HgMgSeTe [R3m, no. 160]; GW (G0W0 from PBE); calculated band gap: 0.88 eV
Cr₂OSI₂ [Pmm2, no. 25], P = 2 GPa; rev-vdW-DF2 (remark: doubtful: the gap is so narrow that the bands may be crossed or inverted); calculated band gap: 0.03 eV
Ga₅AlP₃As₃ [Cm, no. 8], uniaxial strain ε = -2% along [100]; HSE06@PBE; calculated band gap: 1.79 eV
SnGe₃Se₃Te [Pm, no. 6], +3.6% [100]/[010] shear strain; HSE06@PBE; calculated band gap: 0.62 eV
Al4C2Sn [R3m]; LDA; calculated band gap: 0.00 eV
PtPdSe4 [P21/c], -3% biaxial strain in the (010) plane, other dimensions held; PBEsol; calculated band gap: 0.00 eV
InGa₅Sb₂As₄ [Pm, no. 6]; PBEsol; calculated band gap: 0.00 eV
PtPdSi2 [Pmc21], +1.2% biaxial strain in the (010) plane; r2SCAN; calculated band gap: 0.00 eV
Pb2SSe [P4/nmm]; rev-vdW-DF2; calculated band gap: 0.33 eV; vs experiment: PbS0.5Se0.5 (alloy, Fm-3m): band gap 0.33 eV (300 K)
NaSbSeTe, nanosheet; PBEsol; calculated band gap: 0.47 eV
SnSi2O6 [C222], on the lattice of TiSi2O6; mBJ; calculated band gap: 5.62 eV
PbFCl [F-43m, no. 216]; GW (G0W0 from PBEsol); calculated band gap: 5.15 eV; vs experiment: PbFCl (P4/nmm): optical gap 4.59 eV (single crystal, transmission edge)
Y₂Mn₂O₇ [Fd-3m, no. 227]; PBEsol; calculated band gap: 1.10 eV
Pb₂Sn₃C₅ [C2, no. 5]; PBEsol (remark: doubtful: so small a gap may close between the k-points); calculated band gap: 0.04 eV
CuGaSiO₄ [Cc, no. 9], ε_biax = -0.5% in the (001) plane; r2SCAN; calculated band gap: 0.91 eV
YTaO₄ [P-4m2, no. 115]; PBEsol; calculated band gap: 2.26 eV; vs experiment: YTaO4 (phase not stated): optical gap 5.0 eV (luminescence excitation spectrum)
LaRhO₃ [R-3c, no. 167], fixed LaCoO₃ cell; HSEsol; calculated band gap: 2.18 eV; vs experiment: unstrained LaRhO3 (Pnma): band gap 1.35 eV
WMoSTe₃ [P3m1, no. 156], ε_biax = +2.4% in the (0001) plane; r2SCAN; calculated band gap: 0.00 eV
ordered GeS₀.₅Se₀.₅ [R-3m, no. 166]; HSE06@PBE (remark: doubtful: the step to a band edge, which was taken from another method's bands, may not hold here); calculated band gap: 0.00 eV; vs experiment: GeS0.5Se0.5 (alloy, Pnma): band gap 1.38 eV (polarised absorption and photoreflectance)
CsKWF₆ [F-43m, no. 216]; PW91; calculated band gap: 0.00 eV
ordered Zr₀.₅Hf₀.₅O₂ [C2, no. 5]; GW (G0W0 from PBE); calculated band gap: 6.37 eV
BaPbPI [Pmm2, no. 25]; HSE06; calculated band gap: 0.58 eV
Ba2CuSe3 [P-6], at 4.5 GPa; r2SCAN; calculated band gap: 0.00 eV
TlAlF₄ [P4/mmm, no. 123]; HSE06@PBE; calculated band gap: 5.44 eV